Calculated properties

| compound | symmetry | system | observed | method | remark | result |
|---|---|---|---|---|---|---|
| EuOH | R-3m | - | - | MACE-MPA-0 (machine-learned potential) | without LO-TO splitting | highest zone-center phonon 630 cm⁻¹ |
| Zr4PtCu | P4/mmm | - | - | PBEsol | - | density of states within about 0.4 eV of the Fermi level 0.703 states/eV per atom |
| tetragonal PdO | - | - | volume 12.23 Å³/atom (diffraction) | r2SCAN | - | volume 13 Å³ per atom |
| Ba2AuP | Fm-3m | -1.5% biaxial strain in the (111) plane | - | PBEsol+D3 | - | volume 28 Å³ per atom |
| Mn3Ni | Pm-3m | - | - | optB86b-vdW | doubtful | lowest optical phonon at the zone centre (negative if imaginary) 17.21 cm⁻¹ |
| HgSn2ZnTe4 | C2/m | - | - | r2SCAN | - | lowest optical phonon at the zone centre (negative if imaginary) 35.96 cm⁻¹ |
| W2TiC2Si | Amm2 | - | - | HSE06 | doubtful: it includes the strain energy of another functional's geometry | formation energy -0.1 eV per atom |
| BaZnCd3 | I4mm | - | - | PBEsol | - | elastic constant C33 58.73 GPa; elastic constant C44 23.83 GPa; Poisson's ratio (Hill average) 0.354; longitudinal speed of sound in a polycrystal 3.008 km/s; transverse speed of sound in a polycrystal 1.430 km/s; elastic Debye temperature 162.6 K |